Computed values

1. NbAs2 [I4/mmm], fixed NbSi2 cell: SevenNet-l3i5 (machine-learned potential) (remark: without LO-TO splitting) highest zone-center phonon 284 cm⁻¹; vs experimental value: unstrained NbAs2 (monoclinic, C2/m): highest zone-centre phonon = 300 cm⁻¹ (single crystal, 10 K, polarized Raman scattering)
2. BiTeI, 2D sheet: BLYP (remark: without LO-TO splitting) highest zone-center phonon 142 cm⁻¹
3. MoReS4, 2D sheet, biaxially strained in plane by +3%: PET-OMAD-S (machine-learned potential) (remark: without LO-TO splitting) highest zone-center phonon 404 cm⁻¹
4. HfFeH2 [Cmmm]: MACE-MPA-0 (machine-learned potential) (remark: without LO-TO splitting) highest zone-center phonon 1462 cm⁻¹
5. BeZn3Te4 [P3m1], applied [1-100]–[0001] shear of +5.4%: PET-OMat-S (machine-learned potential) (remark: without LO-TO splitting) highest zone-center phonon 448 cm⁻¹
6. Ga3AsSb2 [Imm2], -0.8% uniaxial strain along [100]: PET-OMAD-S (machine-learned potential) (remark: without LO-TO splitting) highest zone-center phonon 246 cm⁻¹
7. rhombohedral Sb [R-3m]: DFT (PBE) (remark: without LO-TO splitting) highest zone-center phonon 146 cm⁻¹; vs experimental value: highest zone-centre phonon = 150.8 cm⁻¹ (single crystal, 290 K, femtosecond pump-probe reflectivity)
8. gamma-P3N5 [Imm2]: DFT (PBEsol) (remark: without LO-TO splitting) highest zone-center phonon 1165 cm⁻¹
9. Ga2TeSe [R3m], under biaxial strain of +2% in the (0001) plane, other dimensions fixed: DFT-LDA (remark: without LO-TO splitting) highest zone-center phonon 292 cm⁻¹
10. YGaN2 [I41/amd]: PET-OMat-S (machine-learned potential) (remark: without LO-TO splitting) highest zone-center phonon 605 cm⁻¹
11. LuInGa2O6 [P-3m1]: r2SCAN meta-GGA (remark: without LO-TO splitting) highest zone-center phonon 698 cm⁻¹
12. BAl3Sb2As2 [Amm2]: PBE+D4 (remark: without LO-TO splitting) highest zone-center phonon 499 cm⁻¹
13. Nb3Ni2Al7 [Fmmm]: PET-OMat-S (machine-learned potential) (remark: without LO-TO splitting) highest zone-center phonon 369 cm⁻¹
14. Pb2SnS3 [Immm]: DFT-LDA (remark: without LO-TO splitting) highest zone-center phonon 218 cm⁻¹
15. rutile TiO2 [P42/mnm], +0.75% (001) biaxial strain: Buckingham (force field) (remark: without LO-TO splitting) highest zone-center phonon 848 cm⁻¹; vs experimental value: unstrained TiO2 (rutile, P42/mnm): highest zone-centre phonon = 24.78 THz, or 826.6 cm⁻¹ (B2g mode, Raman scattering)
16. WTe2, sheet, +0.8% biaxial strain in its plane: DFT (PBE) (remark: without LO-TO splitting) highest zone-center phonon 239 cm⁻¹
17. Pb2OTe [P-4m2]: DFT-LDA (remark: without LO-TO splitting) highest zone-center phonon 148 cm⁻¹
18. antiperovskite Ca3PbO [Pm-3m], uniaxial strain ∥ [110]: +1%: AM05 (remark: without LO-TO splitting) highest zone-center phonon 287 cm⁻¹
19. B1 ZrN, +2.4% (001) biaxial strain: r2SCAN meta-GGA (remark: without LO-TO splitting) highest zone-center phonon 504 cm⁻¹
20. In3GaSe4 [P3m1]: PET-MAD-S 1.6+D3(BJ) (machine-learned potential) (remark: without LO-TO splitting) highest zone-center phonon 262 cm⁻¹
21. Bi2S3 [R-3m]: DFT-LDA (remark: without LO-TO splitting) highest zone-center phonon 272 cm⁻¹
22. Li2CdZnP2 [R3m], +1% (0001) biaxial strain: DFT (PBEsol) (remark: without LO-TO splitting) highest zone-center phonon 390 cm⁻¹
23. Janus SnSSe [P3m1]: MACE-MPA-0+D3(BJ) (machine-learned potential) (remark: without LO-TO splitting) highest zone-center phonon 305 cm⁻¹
24. VN [P63mc]: r2SCAN meta-GGA (remark: without LO-TO splitting) highest zone-center phonon 643 cm⁻¹
25. TiS2 [P-3m1], uniaxial strain ∥ [1-100]: -2.4%: DFT-LDA (remark: without LO-TO splitting) highest zone-center phonon 402 cm⁻¹
26. trigonal Te [P3121], -1% (0001) biaxial strain: PBE+D3(BJ) (remark: without LO-TO splitting) highest zone-center phonon 126 cm⁻¹; vs experimental value: unstrained Te (P3221): highest zone-centre phonon = 142 cm⁻¹ (Raman)
27. HfGeO4 [P21/m]: DFT (PBE) (remark: without LO-TO splitting) highest zone-center phonon 853 cm⁻¹
28. Co3Ni4Ag [P2/m]: SevenNet-0 (machine-learned potential) (remark: without LO-TO splitting) highest zone-center phonon 257 cm⁻¹
29. K4PbCS [R3m]: PET-OMat-S+D3(BJ) (machine-learned potential) (remark: without LO-TO splitting) highest zone-center phonon 620 cm⁻¹
30. Co3PdSi4 [R3]: SevenNet-l3i5 (machine-learned potential) (remark: without LO-TO splitting) highest zone-center phonon 383 cm⁻¹
31. BAs [P63/mmc], ε = +4.5% along [11-20], all other strain components zero: GFN1-xTB (tight binding) (remark: without LO-TO splitting) highest zone-center phonon 773 cm⁻¹; vs experimental value: unstrained BAs (zinc blende, F-43m): highest zone-centre phonon = 698 cm⁻¹ (single crystal, 294 K, Raman spectroscopy)
32. zincblende SnSi, under biaxial strain of -4.5% in the (111) plane, other dimensions fixed: PET-MAD-S 1.6+D3(BJ) (machine-learned potential) (remark: without LO-TO splitting) highest zone-center phonon 388 cm⁻¹